Calculated properties

cubic Ta6RhAu (Pm-3); r²SCAN; ρλ 17.1 10⁻¹⁶ Ω m²; resistivity–mean free path product along the most favorable axis 17.1 10⁻¹⁶ Ω m²; resistivity × electron MFP, worst axis 17.1 10⁻¹⁶ Ω m²; current spin polarisation (positive for majority spin) 0.00 %
monoclinic Ru2SeS3 (P2_1); derived from AMSET without the carriers' screening of phonons (r2SCAN's bands fitted to HSE06's, with spin-orbit coupling), and from the phonons' Boltzmann equation (r2SCAN+rVV10); peak n-type ZT at 600 K with the lattice thermal conductivity scaled from 300 K 0.104
tetragonal Ba2ThTiO6 (P4/mmm); r²SCAN; E_f -3.4 eV per atom
orthorhombic RuBe4 (Cmcm), (130) facet; r²SCAN; work function 4.7 eV
rhombohedral KLaO2 (R-3m); r2SCAN+rVV10; mean atomic volume 18 Å³ per atom; vs experimental value: volume 18.49 Å³/atom (diffraction)
orthorhombic CuHg2AlTe4 (Pmn2_1); AMSET without the carriers' screening of phonons (r2SCAN's bands fitted to HSE06's, with spin-orbit coupling); fraction of hole scattering due to polar phonons in the pure crystal at 300 K 98 %; best-to-worst-axis S²σ ratio at 300 K from AMSET, at the hole concentration that maximises the best-axis S²σ 1.3; maximum p-type power factor along the best axis at 300 K from AMSET 8.3 μW/(cm K²); σ (p = 10¹⁹ cm⁻³, 300 K, AMSET) 71 S/cm; AMSET-calculated mobility at 300 K for a hole concentration of 10¹⁹ cm⁻³ 44 cm²/(V s)
rhombohedral LiCa3OsO6 (R-3c); r²SCAN; E_f -2.5 eV per atom
orthorhombic CePtZn (Pnma); r2SCAN with spin-orbit coupling; energy gap at the r²SCAN level with spin–orbit interaction 0.00 eV